Computed values

1. SmTaO4 (C2/c): HSE06 hybrid DFT (remark: 4f levels left out) calculated band gap 5.71 eV [experimental value: optical gap 3.68 eV (diffuse reflectance)]
2. ZnPb15Te16 (No. 160): HSEsol calculated band gap 0.96 eV
3. Sc2O3 (No. 167): HSE06 hybrid DFT calculated band gap 6.03 eV [experimental value: Sc2O3 (Ia-3): band gap 6.3 eV]
4. MgZrB2O6 (No. 148): r2SCAN meta-GGA calculated band gap 4.84 eV
5. CuPS (No. 62): HSE06 hybrid DFT calculated band gap 0.57 eV
6. CuPdGe24Si32P6 (No. 1): HSE06 hybrid DFT calculated band gap 0.30 eV
7. LaAs2P3 (P21/m): HSE06 hybrid DFT calculated band gap 0.06 eV
8. Mo7TaF48 (No. 71): HSE06+D3 calculated band gap 0.99 eV